DFT results

At the PBE+D3(BJ) level, TaMoSe2Te2 (#187) shows a volume of 22.3 Å³/atom.

At the LDA level, Mn2SnSi (P-6m2) (remark: doubtful: it includes the strain energy of another functional's geometry) shows an enthalpy of formation of -0.04 eV atom⁻¹.

At the Vashishta (force field) level, indium phosphide (InP) ((001) in-plane biaxial strain of -1.5%) shows an energy difference ΔE with respect to the unstrained lattice of 3.472 meV/atom and an average of the two in-plane principal stresses (tension taken as positive) of -1.485 GPa.

At the PBEsol level, ordered KCl0.5Br0.5 (#166) ((0001) in-plane biaxial strain of +2.25%) shows a lowest optical-branch frequency at the BZ center (negative for an imaginary mode) of 84.89 cm⁻¹.

According to r²SCAN, In3Al2N5 (Imm2) has an enthalpy of formation of -0.65 eV atom⁻¹.

According to PET-MAD-S 1.6 (machine-learned potential), wurtzite CdSe (P63mc) (+1.6% biaxial strain in the (0001) plane) has a volume of 29.3 Å³/atom. Measurements on unstrained CdSe (P63mc) find a volume of 28.05 Å³/atom (diffraction).

At the PBEsol level, lead zirconium titanium oxide (Pb3ZrTi2O9) (#25) ((001) in-plane biaxial strain of +1%) (remark: doubtful) shows a harmonic mean of the directional hole effective masses of 0.517 m_0.

At the PBEsol level, SiC (P-6m2) shows an electronic density of states near the Fermi level (within about 0.2 eV) of 0.290 states/eV per atom, a ⟨vF⟩ of 10.73 10⁵ m/s and a ΔE relative to P63mc of 1236 meV/atom.

At the r²SCAN level, a 2D slab of gallium sulfide (GaS) (remark: doubtful) shows a lowest optical-branch frequency at the BZ center (negative for an imaginary mode) of 57.30 cm⁻¹.

According to PBEsol, barium calcium tungsten oxide (Ba2CaWO6) (#225) ((001) in-plane biaxial strain of +1.6%) has a calculated energy gap of 2.68 eV. Experiment gives unstrained Ba2CaWO6 (I4/m) a band gap of 3.6 eV (powder, diffuse reflectance).

According to MACE-MPA-0 (machine-learned potential), iron cobalt nickel boride (Fe2CoNiB4) (#6) ((010) in-plane biaxial strain of +1%) has an energy difference ΔE with respect to the unstrained lattice of 1.357 meV/atom and an average of the two in-plane principal stresses (tension taken as positive) of 2.742 GPa.

According to PBE, cesium tantalum oxide (Cs3TaO8) (#121) ((110) in-plane biaxial strain of +3%) has a calculated energy gap of 3.06 eV.